DFT (r2SCAN) predicts that tetragonal Al₄PdLa₂Ge₂ (I4/mmm) has an energy of formation of -0.73 eV per atom. r2SCAN+U predicts that orthorhombic Fe₂AlO₅B (Pbam) has an energy of formation of -2.36 eV per atom. r2SCAN+rVV10 gives rhombohedral TiPbS₂ (R-3m) an energy of formation of -1.20 eV per atom. DFT (r2SCAN) gives hexagonal Rh₃Fe (P6₃/mmc) an energy of formation of -0.10 eV per atom. r2SCANh predicts that tetragonal Sn₂CdBeP₄ (I-4) has an energy of formation of -0.22 eV per atom. DFT (r2SCAN) gives monoclinic PtCo₅ (C2/m) an energy of formation of -0.03 eV per atom. DFT (r2SCAN) gives orthorhombic La₃SiN₄F (Pnma) an energy of formation of -2.05 eV per atom. r2SCAN+rVV10 predicts that monoclinic GaCd₂CuSe₂S₂ (Cm) has an energy of formation of -0.60 eV per atom. DFT (r2SCAN) gives trigonal actinium sesquioxide (P-3m1) an energy of formation of -3.60 eV per atom. DFT (r2SCAN) predicts that trigonal yttrium oxyselenide (P-3m1) has an energy of formation of -3.42 eV per atom. DFT (r2SCAN) gives ZrWTc2 (Fm-3m) an energy of formation of -0.31 eV per atom. r2SCAN+U+rVV10 gives orthorhombic iron(III) oxychloride (Pmmn) an energy of formation of -1.42 eV per atom. As measured, it has a formation enthalpy of -1.42 eV/atom (powder, 298.15 K, HCl solution calorimetry). DFT (r2SCAN) predicts that cubic In₂Hf₆N (Fm-3m) has an energy of formation of -0.55 eV per atom. rev-vdW-DF2 predicts that orthorhombic InBa₂O (Cmcm) has an energy of formation of -1.53 eV per atom. DFT (r2SCAN) gives LuOs2Si2 (I4/mmm) an energy of formation of -0.74 eV per atom. DFT (r2SCAN) predicts that orthorhombic Ir₃La₃Si₂ (Pnma) has an energy of formation of -1.01 eV per atom. r2SCAN+rVV10 gives rhombohedral InAsF₆ (R-3) an energy of formation of -2.29 eV per atom. DFT (r2SCAN) gives cubic ReHf (Pm-3m) an energy of formation of -0.34 eV per atom. DFT (r2SCAN) predicts that Y7Ni2Te2 (Imm2) has an energy of formation of -0.74 eV per atom. DFT (r2SCAN) gives triclinic Bi₃Sr₅O₁₂ (P-1) an energy of formation of -2.15 eV per atom. DFT (r2SCAN) gives tetragonal GaBe₂CuS₄ (I-42m) an energy of formation of -0.94 eV per atom. r2SCAN+rVV10 predicts that orthorhombic GaAuCa (Pnma) has an energy of formation of -0.76 eV per atom. DFT (r2SCAN) predicts that Li2BaGeTe4 (I-42m) has an energy of formation of -1.03 eV per atom. r2SCAN+rVV10 gives CdZn4S5 (R3m) an energy of formation of -0.92 eV per atom.